C6H2Cl3NO2 (P-1): theory against experiment

Volume: lab: 14.80 Å³/atom (293 K, diffraction) | calculated: r2SCAN+rVV10 13.84 Å³/atom